Simulation summary

RuUSb₂ [P4/nmm, #129]
functional: HSE06 hybrid DFT
remark: doubtful
volume: 22.4 Å³ per atom

Cu₂Fe [P2₁/m, #11]
functional: DFT (PBEsol)
remark: not the ground state
lattice constant a: 3.622 Å
lattice constant b: 3.581 Å
lattice constant c: 5.554 Å
density: 8.916 g/cm³
mean distance to the nearest neighbour: 2.487 Å
β of the conventional cell: 109.0 °

Ni₄PdCoPt₂Si₄ [Amm2, #38], biaxially strained by +1% in the (001) plane
functional: r2SCAN meta-GGA
lattice constant a: 3.522 Å
lattice constant b: 7.060 Å
lattice constant c: 11.92 Å
density: 10.12 g/cm³
mean distance to the nearest neighbour: 2.288 Å
shortest distance from Pt to its first shell of neighbours: 2.330 Å

Hg₄Mg₃Se₂Te₅ [R3m, #160], under an applied pressure of 4 GPa
functional: DFT (PBEsol)
volume: 29.5 Å³ per atom

NiPt₅Fe₄ [P4/mmm, #123], under an applied pressure of 3 GPa
functional: DFT (PBEsol)
volume: 13.1 Å³ per atom

ordered In₀.₃₇₅Al₀.₆₂₅As₀.₃₇₅Sb₀.₆₂₅ [R3m, #160]
functional: DFT (PBEsol)
bulk modulus: 53 GPa

In₃Zn₃Ag₂ [R32, #155]
functional: DFT (PBEsol)
remark: doubtful
density of states within about 0.2 eV of the Fermi level: 0.207 states/eV per atom

Se₂I [C2/m, #12]
functional: SevenNet-l3i5+D3(BJ) (machine-learned potential)
energy of formation: -0.14 eV per atom

SiI3F [Pnma], at 4.5 GPa
functional: PBE0
calculated band gap: 4.47 eV

CaRhC [P42/mmc]
functional: r2SCAN meta-GGA
volume: 16.7 Å³ per atom

Tl2Al2Se3Te [Pm]
functional: r2SCAN+D3(BJ)
remark: doubtful: it includes the strain energy of another functional's geometry
energy of formation: -0.55 eV per atom

calcium disulfide [C2/c, #15]
functional: B3PW91
calculated band gap: 2.75 eV

SnCoMn₂ [F4̄3m, #216], under an applied pressure of 10 GPa
functional: DFT-LDA
net moment: 1.57 μB per atom
lab value: SnCoMn2 (F-43m) at ambient pressure: saturation moment per atom = 0.745 μB (polycrystal, 5 K, SQUID)

SrTa2O6 [C2/m], +0.5% biaxial strain in the (100) plane
functional: HSE06 hybrid DFT
volume: 14.9 Å³ per atom
lab value: unstrained SrTa2O6 (Pnma): volume = 13.12 Å³/atom (diffraction)

Ni₂ZrSi₂ [I4/mmm, #139], biaxially strained by -1% in the (001) plane
functional: CHGNet 0.3.0 (machine-learned potential)
energy relative to the unstrained cell: 1.280 meV/atom
mean in-plane stress, positive in tension: -1.405 GPa

NiCoHfSi₂ [Cccm, #66], biaxially strained by -1.2% in the (001) plane
functional: DFT (PBEsol)
volume: 12.9 Å³ per atom

RuCr₃V₂ [R3̄m, #166]
functional: DFT (PBEsol)
density of states within about 0.2 eV of the Fermi level: 1.592 states/eV per atom
spin polarisation near the Fermi level: 4.54 %
largest spin moment on one atom: 0.169 μB

ordered AgPdSb₀.₅As₀.₅ [P4mm, #99], in the Rh₂Pd₂SbAs lattice
functional: r2SCAN meta-GGA
calculated band gap: 0.00 eV

GaZnCo₂Ir₂Ti₂ [P4̄m2, #115]
functional: DFT (PBEsol)
remark: without LO-TO splitting
top optical phonon: 308 cm⁻¹

Sn₃NbSe₈ [P3̄m1, #164]
functional: PET-OMat-S (machine-learned potential)
remark: doubtful: it includes the strain energy of another functional's geometry
energy of formation: -0.42 eV per atom

V2Rh3Pt [Cmmm], +1.5% shear strain between [010] and [001]
functional: AM05
density of states within about 0.2 eV of the Fermi level: 0.997 states/eV per atom

NiMg₂ [Fm3̄m, #225]
functional: DFT-LDA
volume: 17.9 Å³ per atom
lab value: NiMg2 (P6222): volume = 17.25 Å³/atom (diffraction)

RhCoNaF₆ [P312, #149], in the AgCoRhF₆ lattice
functional: HSE06 hybrid DFT
net moment: 0.33 μB per atom

AlTiO₃ [Pnma, #62], +1.5% axial strain in the [010] direction
functional: PBEsol+DMFT
largest lasting moment of a d shell in the paramagnet: 0.971 μB
largest instantaneous moment of a d shell: 1.319 μB